compound; space group; theory; result; lab value
defect chalcopyrite Ga2CdTe4; -; r2SCANh; cell volume per atom 32.7 Å^3/atom; volume = 31.32 Å³/atom (diffraction)
Ti3C2N; No. 71; r²SCAN; enthalpy of formation -1.34 eV atom⁻¹; -
Zn2GeS4; No. 82; HSE06; "theoretical minimum direct energy gap 3.11 eV; density 3.75 g/cm^3; energy above the convex hull of competing phases 32 meV atom⁻¹"; -
Cd(SH)I; P63mc; an optimally tuned hybrid (PBE-based); "tuned fraction of short-range exact exchange 43.9 %; Wannier spread Ω of the orbital used for tuning 3.35 Å²"; -